Simulation summary

r2SCAN run on YCo₂Zn in R3m, (112̄0) surface plane, 8.0 Å thick layer (remark: doubtful) finished: work function Φ = 3.95 eV
HSE06 run on BaCaCdAs₂ in Cmc2₁, (100) surface plane, 4.4 Å thick layer finished: electron affinity = 1.70 eV
r2SCAN run on MgCdZn₂Se₄ in Cm, (010) surface plane, 4.1 Å thick layer finished: ionization potential (IP) = 6.18 eV
PET-OMat-S (machine-learned potential) run on Zr₄AlC₃ in P6₃/mmc, neutral C monovacancy (V_C) (site 1 of 2), 48-atom supercell, referenced to the pure elements finished: E_f = 1.51 eV
rev-vdW-DF2 run on 1T-TiSSe in P3m1, two-dimensional crystal, 2L (remark: doubtful: the k-mesh, or the interpolation on it, may be too coarse) finished: density of states N(E) averaged over approximately EF ± 0.2 eV = 0.284 states/eV per atom
r²SCAN+rVV10 run on orthorhombic Ba2SiO4 in Pnma, Lu substituting for Ba (7-fold site), 1 in 8 finished: ΔE_sub = 2.08 eV
optB88-vdW run on CsH₂N, (110) slab, roughly 10 angstroms thick, using the ordered phase's crystallographic axes finished: electron affinity = 0.61 eV
PET-MAD-S 1.6 (machine-learned potential) run on Ta3Nb4C7 in R-3m finished: G_VRH = 130.3 GPa, Hill-averaged Young's modulus = 329.3 GPa, elastic stiffness constant C11 = 398.9 GPa, elastic stiffness constant C12 = 121.5 GPa, elastic stiffness constant C13 = 176.3 GPa, elastic stiffness constant C33 = 345.4 GPa
SevenNet-0 (machine-learned potential) run on RbVBr₃ in P6₃/mmc finished: average volume per atom = 32.2 Å^3/atom; vs experiment: volume = 29.85 Å³/atom (diffraction)
r2SCAN run on W₄Mo₅ in I4/mmm, (110) surface plane, 20.0 Å thick layer finished: average nearest-neighbor distance = 2.702 Å, film thickness (nucleus to nucleus) = 17.72 Å, closest atom–atom distance = 2.658 Å
rev-vdW-DF2 run on La₂Pd₆Zn in P3̄m1 finished: theoretical VBM–CBM gap = 0.00 eV
r2SCAN run on Mg₂La₃Au₃Sn in Amm2, (010) surface plane, 6.5 Å thick layer finished: E_surf = 1.12 J m⁻²